According to HSE06@PBE, orthorhombic AgCd2InS4 [Pmn21] has a theoretical band gap of 1.80 eV.
At the GFN1-xTB (tight binding) level, monoclinic ordered Ga0.75Al0.25As [Cm] (ε_[001] = +1.5%, uniaxial) shows an energy relative to the unstrained cell of 1.026 meV/atom and a uniaxial stress, positive in tension of 0.953 GPa.
According to r2SCAN+D4, orthorhombic Se [Pmma] (+1.2% (100) biaxial strain) (remark: doubtful) has a mean Fermi velocity of 12.03 10⁵ m/s.
According to PET-OMAD-S+D3(BJ) (machine-learned potential), trigonal ordered In0.75Ga0.25Te [P3m1] has a formation energy of -0.20 eV per atom.
According to SevenNet-0 (machine-learned potential), orthorhombic SnCd2SeTe2 [Imm2] has a volume of 28.3 Å³ per atom.
At the PBEsol level, Cd5S2Se2Te [I-4m2] shows a mean electron effective mass of 0.06 electron masses.
At the SevenNet-0 (machine-learned potential) level, MgCdGe [I-4m2] (remark: doubtful: it relaxed to a cell whose proportions differ from the given one's by over 8%) shows an elastic constant C11 of 68.64 GPa, an elastic constant C12 of 21.64 GPa, an elastic constant C13 of 39.72 GPa, an elastic constant C33 of 79.58 GPa and an elastic constant C44 of -24.68 GPa.
At the PBEsol level, hexagonal MnCoSn2 [P6/mmm] shows a density of 8.510 g/cm³, a mean distance to the nearest neighbour of 2.598 Å, a lattice constant a of 5.269 Å, a lattice constant c of 8.553 Å and a mean distance from the Mn site to its 10 nearest neighbours of 2.651 Å.
At the r2SCAN level, trigonal Hg2AgF3 [P-3m1] shows a density of states within about 0.2 eV of the Fermi level of 0.229 states/eV per atom.
According to PBE+D3(BJ), hexagonal LiGaGe [P63mc] (+1% (0001) biaxial strain) has a theoretical band gap of 0.00 eV.
According to SevenNet-l3i5 (machine-learned potential), monoclinic ordered In0.5GaAl0.5O3 [Cm] (+1.5% (100) biaxial strain) has an energy relative to the unstrained cell of 3.832 meV/atom and a mean in-plane stress, positive in tension of 3.495 GPa.
According to LDA, hexagonal BAs [P63/mmc] (ε_[11-20] = +3%, uniaxial) has a volume of 18.1 Å³ per atom. As measured, unstrained BAs (F-43m) has a volume of 13.63 Å³/atom (diffraction).